Computed values

| formula | symmetry | system | method | remark | result | expt. |
|---|---|---|---|---|---|---|
| YScO3 | Pm-3m | - | MACE-MPA-0 (machine-learned potential) | - | volume 13.0 Å³/atom | - |
| Lu2Si2O7 | C2/m | - | MACE-MPA-0 (machine-learned potential) | - | volume 12.7 Å³/atom | volume 12.51 Å³/atom (293 K, diffraction) |
| SrTiO3 | P4mm | - | LDA (VWN) | doubtful: it includes the strain energy of another functional's geometry | E − E(R3m) -0.17 meV atom⁻¹ | - |
| TiAl | P3m1 | - | PBE | - | formation energy from the elements -0.10 eV/atom | TiAl (P4/mmm): formation enthalpy -17.4 kcal/mol (298 K) |
| cubic LiI | - | -1% (001) biaxial strain | PBEsol | - | lowest optical phonon frequency at Γ (imaginary shown as negative) 145.7 1/cm; mean clamped-ion dielectric constant 4.390; orientationally averaged refractive index in the long-wavelength limit 2.095; linear birefringence (e-ray index minus o-ray index) 0.005 | unstrained LiI (Fm-3m): electronic permittivity 3.8, refractive index 1.955 (at 589 nm, 298 K) |
| spinel LiZnNbO₄ | - | - | PBEsol | - | lattice constant a 6.063 angstrom; unit cell dimension c 8.348 angstrom; crystallographic density D_x 4.961 g/cm^3; mean nearest-neighbour distance 1.930 angstrom; minimum first-shell distance around Zn 1.955 angstrom; first-shell Zn bond distance (max.) 1.969 angstrom | a = 6.08, c = 8.399 Å (diffraction) |
| WS₃ | Pm3̄m, cubic | - | RPBE | - | total DOS at the Fermi energy 0.631 states/eV per atom | - |
| ZrMnSi₂ | Pmn2₁, orthorhombic | - | PET-OMat-S (machine-learned potential) | - | volume 14.7 Å³/atom | ZrMnSi2 (Immm): volume 14.72 Å³/atom (diffraction) |
| MgGeN₂ | R3m, rhombohedral | +2% (0001) biaxial strain | LDA | - | volume 12.1 Å³/atom | - |
| alpha-PbO₂ | - | +1% (100) biaxial strain | PBEsol | - | lattice constant a 5.013 angstrom; b-axis length 5.988 angstrom; unit cell dimension c 5.535 angstrom; crystallographic density D_x 9.561 g/cm^3; mean nearest-neighbour distance 2.150 angstrom; minimum first-shell distance around Pb 2.150 angstrom | PbO2 (Pbcn): a = 4.947, b = 5.951, c = 5.497 Å (diffraction, on the paper's own axes); unstrained PbO2 (α, Pbcn): density 9530 kg/m³ |
| Ag | - | - | revPBE | - | bulk modulus B 82 GPa | bulk modulus 103.6 GPa (single crystal, from (C11+2C12)/3, ultrasonic) |
| Al₆PAs₃Sb₂ | P3m1, trigonal | under an applied pressure of 6 GPa | HSE06@PBE | - | calculated direct band gap 1.231 eV | - |
| Ga₂AlAs₃ | Imm2, orthorhombic | uniaxially strained by +3% along [010] | PET-OMAD-S (machine-learned potential) | without LO-TO splitting | highest optical phonon frequency at Γ 340 1/cm | - |
| BaCa₂F₆ | P3̄m1, trigonal | -1.6% (0001) biaxial strain | PBEsol | - | volume 15.2 Å³/atom | - |
| CoSbO₄ | I4̄m2, tetragonal | -0.8% (100) biaxial strain | PBE | doubtful | magnetic moment per atom 0.17 μB/atom | - |
| PdCo₂ | P3̄m1, trigonal | - | PW91 | - | magnetic moment per atom 1.23 μB/atom | - |